We ran DFT-HSE06 on CuLaNi4 in F-43m and found that its average volume per atom is 14.2 A^3/atom.

We ran DFT-HSE06 on wurtzite-stannite copper cadmium germanium sulfide in Pmn21 and found that its average volume per atom is 20.1 A^3/atom. When it is measured, the volume is 19.85 Å³/atom (diffraction).

When MoN3Ta2 in R32 (+1% uniaxial strain along [0001]) is calculated with rev-vdW-DF2, the average volume per atom is 10.6 A^3/atom.

When BaLa2Pt in R3m is calculated with DFT-PBEsol, the average volume per atom is 38.6 A^3/atom.

We ran rev-vdW-DF2 on As4CdGa2Sn in I-42m and found that its average volume per atom is 26.6 A^3/atom.

We ran PET-MAD-S 1.6 (machine-learned potential) on CdSe2Sn2Te in P3m1 (-1.5% biaxial strain in the (0001) plane) and found that its average volume per atom is 27.5 A^3/atom.

When cubic calcium titanium oxide in Pm-3m is calculated with DFT-PBEsol, the average volume per atom is 11.4 A^3/atom. Experimentally, CaTiO3 (Pnma) has a volume of 11.18 Å³/atom (diffraction).

When Ag2CaP2Sr in P-3m1 is calculated with DFT-PBEsol, the average volume per atom is 21.3 A^3/atom.

We ran WC on HfNi2Si2 in Fmmm and found that its average volume per atom is 13.3 A^3/atom.

We ran DFT-PBEsol on CoPt3 in C2/m (+3.6% biaxial strain in the (001) plane) and found that its average volume per atom is 14.6 A^3/atom. Measurements on unstrained CoPt3 (Pm-3m) find a volume of 14.06 Å³/atom (diffraction).

We ran DFT-r2SCAN on Fe4Re in I4/mmm and found that its average volume per atom is 12.2 A^3/atom.

We ran PET-MAD-S 1.6 (machine-learned potential) on rock-salt strontium telluride and found that its average volume per atom is 37.4 A^3/atom.

When In2TaTi3 in P4/mmm is calculated with r2SCAN-L, the average volume per atom is 18.6 A^3/atom.

When C3Lu2N6 in R-3c is calculated with SevenNet-l3i5 (machine-learned potential), the average volume per atom is 15.3 A^3/atom. When it is measured, the volume is 15.13 Å³/atom (293 K, diffraction).

We ran DFT-PBEsol on NbW2 in C2/m and found that its average volume per atom is 16.2 A^3/atom.

We ran r2SCAN+D4 on BiLaNa2S4 in P2/m (+1.5% uniaxial strain along [100]) and found that its average volume per atom is 24.6 A^3/atom.

When Al2In3PSb4 in R3m (+3% biaxial strain in the (0001) plane) is calculated with GAM, the average volume per atom is 34.4 A^3/atom.

We ran MACE-MPA-0 (machine-learned potential) on HfMgSc in P4/nmm and found that its average volume per atom is 23.1 A^3/atom.

We ran DFT-PBEsol on Li2O4PtRb2 in C2/m and found that its average volume per atom is 12.8 A^3/atom.

When Cd2OTe in I-42d is calculated with DFT-HSE06, the average volume per atom is 23.8 A^3/atom.

We ran SevenNet-l3i5 (machine-learned potential) on AgAlCaTe3 in P1 (remark: doubtful) and found that its average volume per atom is 31.9 A^3/atom.

We ran PET-OMat-S (machine-learned potential) on Cd3PbSe4Sn2Te2 in C2 and found that its average volume per atom is 27.9 A^3/atom.

We ran r2SCAN+D3(BJ) on ZrS3 (zirconium trisulfide) in P21/m (+2.25% uniaxial strain along [100]) and found that its average volume per atom is 21.1 A^3/atom.

When InKSe2 in P-3m1 is calculated with vdW-DF3-opt1, the average volume per atom is 26.6 A^3/atom. As measured, InKSe2 (C2/c) has a volume of 31.17 Å³/atom (diffraction).

We ran DFT-r2SCAN on HgMgO2 in C2/c and found that its average volume per atom is 13.1 A^3/atom.

When HfNbSiN in R3m is calculated with DFT-HSE06, the average volume per atom is 14.4 A^3/atom.

We ran DFT-PBEsol on tetragonal perovskite PTO and found that its average volume per atom is 12.7 A^3/atom. As measured, PbTiO3 (P4mm) has a volume of 12.62 Å³/atom (298 K, diffraction).

When wolframite-type scandium niobate (+1% biaxial strain in the (001) plane) is calculated with DFT-r2SCAN, the average volume per atom is 11.8 A^3/atom.

We ran mBEEF on AlNi2Y in P4/mmm and found that its average volume per atom is 15.1 A^3/atom.

When Cd5Pt in P-62m is calculated with PET-OMat-S (machine-learned potential), the average volume per atom is 20.0 A^3/atom.

We ran DFT-PBEsol on InLa2NY in P4/mmm and found that its average volume per atom is 24.6 A^3/atom.

We ran DFT (LDA) on BiLiS2 in R-3m (-0.75% biaxial strain in the (0001) plane) and found that its average volume per atom is 20.0 A^3/atom.